Calculations on In5GaAlP7 (space group R3m, No. 160) (biaxially strained by +1.2% in the (0001) plane) with PBEsol yield a volume of 24.3 Å³ per atom.

Calculations on Y2AsBi (space group P4/mmm, No. 123) with PBEsol yield an energy of formation of -1.18 eV per atom.

With r2SCAN, we obtain for AgMnTiTe4 (space group Imma) a calculated band gap of 0.00 eV.

Calculations on ZnSnAsP (space group I212121) (+3.6% uniaxial strain along [100], other dimensions held) with OFR2 (remark: doubtful: the gap is so narrow that the bands may be inverted) yield a mean electron mass of 0.03 electron masses.

With PET-MAD-S 1.6+D3(BJ) (machine-learned potential), we obtain for C4H5BrIN3 (space group P-1, No. 2) a lowest optical phonon at the zone centre (negative if imaginary) of 40.03 cm⁻¹.

With LDA (VWN), we obtain for FeNi (space group R-3m) a calculated band gap of 0.00 eV.

Calculations on C2As2F12N2Te4 (space group P21/c, No. 14) (P = 4 GPa) with r²SCAN+D3(BJ) (remark: without LO-TO splitting) yield a top optical phonon of 2387 cm⁻¹.

With r²SCAN+rVV10, we obtain for Nb2Ta4Mo3 (space group P-3m1, No. 164) (remark: doubtful: it includes the strain energy of another functional's geometry) an energy of formation of -0.09 eV per atom.

With PBEsol, we obtain for Ti2Ni4AlGa (space group P4/mmm, No. 123) a volume of 12.5 Å³ per atom.

Calculations on MnPtNi4 (space group C2/m, No. 12) with PBEsol yield a net moment of 0.95 μB per atom.

Calculations on Fe13Ge3 (space group Pm-3m, No. 221) (biaxially strained by +1.5% in the (001) plane) with HISS yield a calculated band gap of 0.00 eV.

With mBEEF, we obtain for Cu2BiScSe4 (space group Amm2, No. 38) a mean electron mass of 0.37 electron masses.

With r2SCAN, we obtain for C12H10Cl2ZnN2O4 (space group P-1) (+1.5% uniaxial strain along [100]) a calculated smallest direct gap of 2.986 eV.

Calculations on MgAu2SiSe4 (space group I-42m, No. 121) with mBEEF yield a mean electron mass of 0.06 electron masses.

Calculations on InMo (space group P4/nmm, No. 129) with HSE06 (remark: doubtful) yield a mean Fermi velocity of 5.927 10⁵ m/s.

Calculations on Ba3Ti2O7 (space group Imm2, No. 44) (-3% equibiaxial strain in (010), other strain components zero) with r2SCAN yield a mean distance to the nearest neighbour of 2.151 Å, a shortest distance from Ba to its first shell of neighbours of 2.713 Å and a longest distance from Ba to its first shell of neighbours of 2.814 Å.

With r2SCAN, we obtain for Cr4AlGa (space group Cmmm, No. 65) a reflectance at 589 nm of 56.05 %, a refractive index at 589 nm of 4.672, an extinction coefficient at 589 nm of 3.218, a refractive index at 193 nm of 1.907 and an extinction coefficient at 193 nm of 1.964.

With PBEsol, we obtain for TiCrAl6 (space group P4/mmm, No. 123) a density of states within about 0.2 eV of the Fermi level of 0.502 states/eV per atom, a spin polarisation near the Fermi level of 16.03 %, a largest spin moment on one atom of 1.661 μB, a magnetocrystalline anisotropy (positive for an easy axis) of -0.001 meV/atom, a magnetocrystalline anisotropy per volume (positive for an easy axis) of -0.007 MJ/m³ and an orbital moment of the most magnetic element of -0.010 μB.

Calculations on Ba3In2O6 (space group I4/mmm) (+1.5% uniaxial strain along [100]) with HSE06 yield a calculated band gap of 2.10 eV. Measurements on unstrained Ba3In2O6 (tetragonal, I4/mmm) find a band gap of 2.8 eV (powder).

Calculations on LuScNb2Si2 (space group P21/m, No. 11) with PBEsol (remark: doubtful: the cells may differ in a second way, such as a distortion that only some of them made, so their differences needn't come from the stated change) yield an energy relative to the P4mm order of -7.307 meV/atom.

With PBEsol, we obtain for Cs2BaCd2Se4 (space group C2/m) a lattice constant a of 17.16 Å, a lattice constant b of 4.474 Å, a lattice constant c of 8.550 Å, a density of 5.092 g/cm³, a mean distance to the nearest neighbour of 2.918 Å and a β of the conventional cell of 110.3 °.

With PET-MAD-S 1.6 (machine-learned potential), we obtain for Au2CuP (space group P4/mmm, No. 123) a lowest optical phonon at the zone centre (negative if imaginary) of 52.28 cm⁻¹.

Calculations on W3Mo3Pt2 (space group P-4m2, No. 115) with EAM (force field) (remark: without LO-TO splitting) yield a top optical phonon of 181 cm⁻¹.

Calculations on Al5PBi2Sb2 (space group I-4m2, No. 119) with MACE-MPA-0 (machine-learned potential) yield an energy of formation of -0.12 eV per atom.

With MGGAC, we obtain for Cs3SO4Br (space group P-43m, No. 215) a mean electron mass of 0.54 electron masses.

With TASK, we obtain for Mg2GdAg (space group I4/mmm, No. 139) a net moment of 0.00 μB per atom.

Calculations on CdBi2S4 (space group R-3m) (+0.75% uniaxial strain along [1-100]) with HSE06+D3 yield a calculated smallest direct gap of 1.661 eV, an energy relative to the unstrained cell of 0.250 meV/atom and a uniaxial stress, positive in tension of 0.576 GPa.

Calculations on Zr2TiPtS8 (space group P2/m, No. 10) (+3.6% [010] uniaxial strain) with SevenNet-l3i5+D3(BJ) (machine-learned potential) yield a volume of 19.9 Å³ per atom.

Calculations on LaPdCuZn (space group R3m) (-1.5% biaxial strain in the (0001) plane) with mBEEF yield a density of states within about 0.2 eV of the Fermi level of 0.575 states/eV per atom and a mean Fermi velocity of 5.240 10⁵ m/s.

Calculations on Cd2AuGaSe4 (space group I-42m) (on the lattice of Mg2AuGaSe4) with PBEsol yield a calculated band gap of 0.00 eV.

With PBEsol+DMFT, we obtain for VTe3 (space group Cmcm, No. 63) a largest lasting moment of a d shell in the paramagnet of 0.298 μB, a largest instantaneous moment of a d shell of 1.946 μB and a mass enhancement of the quasiparticles of 1.215.

Calculations on C18H12Br4 (space group P-1) with HSE06+D3 yield a calculated smallest direct gap of 2.200 eV.